Calculated properties

Formula & Space group & System & Method & Result & measured \\
\hline
Hg2Zn4S3Se3 & P3m1 & - & HSE & lowest optical phonon at the zone centre (negative if imaginary) 23.39 cm⁻¹ & - \\
ordered AlP$_{0.2}$As$_{0.8}$ & I$\bar{4}$m2 & - & r²SCAN & lowest optical phonon at the zone centre (negative if imaginary) 78.90 cm⁻¹ & - \\
In$_2$AlCo$_4$Ge & Pmmm & under biaxial strain of +4.5% in the (001) plane, other dimensions fixed & r²SCAN & lowest optical phonon at the zone centre (negative if imaginary) 24.73 cm⁻¹ & - \\
In$_5$N$_2$PAs$_2$ & R3m & - & GGA-PBEsol & lowest optical phonon at the zone centre (negative if imaginary) 30.87 cm⁻¹ & - \\
AuLa$_2$ & R$\bar{3}$m & - & PET-OMat-S (machine-learned potential) & lowest optical phonon at the zone centre (negative if imaginary) 76.76 cm⁻¹ & - \\
ordered Zr$_{0.75}$Ti$_{0.25}$S$_2$ & R$\bar{3}$m & at 4 GPa & PET-OMAD-S+D3(BJ) (machine-learned potential) & lowest optical phonon at the zone centre (negative if imaginary) 55.99 cm⁻¹ & - \\
Hf$_2$CSi & Pmn2$_1$ & - & PET-OMat-S (machine-learned potential) & lowest optical phonon at the zone centre (negative if imaginary) 80.73 cm⁻¹ & - \\
ordered CdS$_{0.8}$Se$_{0.2}$ & R3m & at 2 GPa & r²SCAN & lowest optical phonon at the zone centre (negative if imaginary) 24.15 cm⁻¹ & - \\
CoSi2N2S2 & C2/m & at 2 GPa & rVV10 & lowest optical phonon at the zone centre (negative if imaginary) 97.56 cm⁻¹ & - \\
B2 rhodium aluminide & - & under uniaxial strain of +2% in the [110] direction & PET-OMat-S (machine-learned potential) & lowest optical phonon at the zone centre (negative if imaginary) 249.1 cm⁻¹ & - \\
PbCl$_2$ (plumbous chloride) & P2$_1$/m & under biaxial strain of +1.5% in the (100) plane, other dimensions fixed & HSE & lowest optical phonon at the zone centre (negative if imaginary) 29.47 cm⁻¹ & - \\
CuGeP$_2$ & I$\bar{4}$2d & - & GGA-PBEsol & lowest optical phonon at the zone centre (negative if imaginary) 97.22 cm⁻¹ & - \\
Ge5C3 & Cm & - & GFN1-xTB (tight binding) & lowest optical phonon at the zone centre (negative if imaginary) 66.05 cm⁻¹ & - \\
stannite-type CZGeS & - & (001) plane strained biaxially by -1.5% & r²SCAN & lowest optical phonon at the zone centre (negative if imaginary) 82.73 cm⁻¹ & - \\
CdSc3N & Pm-3m & - & r²SCAN & lowest optical phonon at the zone centre (negative if imaginary) 140.3 cm⁻¹ & - \\
MoNaCl$_6$ & R$\bar{3}$ & under uniaxial strain of +1% in the [0001] direction & PET-OMat-S (machine-learned potential) & lowest optical phonon at the zone centre (negative if imaginary) 50.33 cm⁻¹ & - \\
ZrRuFeSn & F-43m & - & GGA-PBEsol & lowest optical phonon at the zone centre (negative if imaginary) 195.2 cm⁻¹ & - \\
TiAg$_2$MgS$_4$ & I$\bar{4}$ & - & GGA-PBEsol & lowest optical phonon at the zone centre (negative if imaginary) 31.21 cm⁻¹; mean electronic relative permittivity 7.891; long-wavelength refractive index (mean over directions) 2.809 & - \\
lithium niobite (LiNbO$_2$) & - & under uniaxial strain of +3% in the [11$\bar{2}$0] direction & GGA-PBEsol & lowest optical phonon at the zone centre (negative if imaginary) 65.83 cm⁻¹ & - \\
RuSr$_2$H$_6$ & Fm$\bar{3}$m & (001) plane strained biaxially by +3% & r2SCAN+D3(BJ)-ATM & lowest optical phonon at the zone centre (negative if imaginary) 124.3 cm⁻¹; mean electronic relative permittivity 3.959; long-wavelength refractive index (mean over directions) 1.990; birefringence (extraordinary less ordinary index) -0.011 & - \\
Na$_2$S$_5$ (disodium pentasulfide) & C2/m & - & r²SCAN & lowest optical phonon at the zone centre (negative if imaginary) -136.3 cm⁻¹ & - \\
ordered Cd$_{0.2}$Mg$_{0.8}$O & I$\bar{4}$m2 & +4.5% shear, axes [001] and [100] & GGA-PBEsol & lowest optical phonon at the zone centre (negative if imaginary) 77.16 cm⁻¹; mean electronic relative permittivity 3.611; long-wavelength refractive index (mean over directions) 1.900 & - \\
fergusonite yttrium orthotantalate & C2/c & +3% strain along [100], no Poisson relaxation & r²SCAN & lowest optical phonon at the zone centre (negative if imaginary) 101.3 cm⁻¹ & - \\
Al$_2$Ga$_2$Sr$_2$TeS$_7$ & Cm & +2.4% strain along [100], no Poisson relaxation & GGA-PBEsol & lowest optical phonon at the zone centre (negative if imaginary) 47.26 cm⁻¹; mean electronic relative permittivity 5.401; long-wavelength refractive index (mean over directions) 2.324 & - \\
Sc$_3$YO$_8$ & Cm & - & HSE & lowest optical phonon at the zone centre (negative if imaginary) 154.4 cm⁻¹ & - \\
Zn4Se3Te & Pmm2 & +5.4% shear strain between [100] and [001] & r2SCAN+rVV10 & lowest optical phonon at the zone centre (negative if imaginary) 52.21 cm⁻¹ & - \\
InAgSiTe$_4$ & I$\bar{4}$ & - & PET-OMat-S (machine-learned potential) & lowest optical phonon at the zone centre (negative if imaginary) 35.16 cm⁻¹; mean lattice thermal conductivity at 300 K 1.530 W/(m K); lattice thermal conductivity across the c axis at 300 K 1.565 W/(m K); lattice thermal conductivity along the c axis at 300 K 1.461 W/(m K); mean lattice thermal conductivity at 300 K with a single isotope of each element 1.549 W/(m K) & - \\
ordered GaAs$_{0.25}$P$_{0.75}$ & I$\bar{4}$2m & - & HSE & lowest optical phonon at the zone centre (negative if imaginary) 99.93 cm⁻¹ & - \\
rhombohedral LaAlO3 & R-3c & +1.6% biaxial strain in the (10-10) plane & GGA-PBEsol & lowest optical phonon at the zone centre (negative if imaginary) 59.79 cm⁻¹; mean lattice thermal conductivity at 300 K 8.024 W/(m K); mean lattice thermal conductivity at 300 K with a single isotope of each element 8.030 W/(m K) & unstrained LaAlO3 (R-3c): thermal conductivity 11.5 W/(m K) (295 K, dc heated bar) \\
NbK$_2$RbO$_4$ & I$\bar{4}$2m & - & GGA-PBEsol & lowest optical phonon at the zone centre (negative if imaginary) 63.12 cm⁻¹; mean electronic relative permittivity 2.622; long-wavelength refractive index (mean over directions) 1.619; birefringence (extraordinary less ordinary index) -0.021 & - \\
LaFI$_2$ & P6$_3$/mmc & - & r2SCAN+D3(BJ) & lowest optical phonon at the zone centre (negative if imaginary) 14.99 cm⁻¹ & - \\
MnNbTa & Imma & - & GGA-PBEsol & lowest optical phonon at the zone centre (negative if imaginary) 76.10 cm⁻¹ & - \\